Computed values

Crystal & Space group & System & Method & Result & expt. \\
\hline
CoNi2Ga & P4/mmm & - & r²SCAN & K_0 192 GPa & - \\
La5Sc3Sb8 & R-3m & - & GGA-PBEsol & formation energy per atom -1.1 eV atom⁻¹ & - \\
Mg₂PSb₃ & Cmc2₁, #36 & - & GLLB-SC & calculated bandgap energy 0.6 eV & - \\
CsUCuSe3 & Cmcm & - & SevenNet-l3i5 (machine-learned potential) & V/N 30 Å^3/atom & volume 29.22 Å³/atom (153 K, diffraction) \\
AlFe₃Ti₂ & P4/mmm, #123 & +3% strain applied along the [001] axis & GGA-PBEsol & calculated bandgap energy 0.0 eV & - \\
MgSnBr6 & P312 & - & GGA-PBEsol & K_0 31 GPa & - \\
hexagonal Be₃N₂ & - & (0001) plane strained biaxially by +3% & HSE & calculated lowest direct bandgap 5.923 eV; directionally averaged hole effective mass (harmonic mean) 0.744 m₀; strain energy per atom 20.96 meV per atom; mean in-plane stress (negative in compression) 15.87 GPa & Be3N2 (Ia-3): band gap 3.8 eV (film, ellipsometry) \\
V6PdPt & Pm-3 & - & OFR2 & V/N 14 Å^3/atom & - \\
PdAg₂O₂ & Immm, #71 & (010) plane strained biaxially by +1% & DFT-LDA & lowest optical phonon frequency at Γ (imaginary shown as negative) 29.13 1/cm & - \\
Sb4S3 & R-3m & +1% biaxial strain in the (0001) plane & HSEsol & calculated bandgap energy 0.0 eV & - \\
Ga4Al4TeSe7 & P3m1 & - & TASK & calculated lowest direct bandgap 2.310 eV & - \\
In₂CuNi & P6̄m2, #187 & - & PET-OMat-S (machine-learned potential) & V/N 17 Å^3/atom & - \\